{"formula": "thallium telluride (Tl2Te)", "sg": "R-3m", "xc": "r2SCAN+rVV10", "average volume per atom [Å³ per atom]": 36.6, "experiment": "Tl2Te (C2/c): volume 32.68 Å³/atom (293 K, diffraction)"}
{"formula": "Li3RuO4", "sg": "P2/c", "xc": "PBE", "crystallographic density Dx [g/cm^3]": 4.20, "cohesive energy (E_coh) [eV/atom]": 4.63}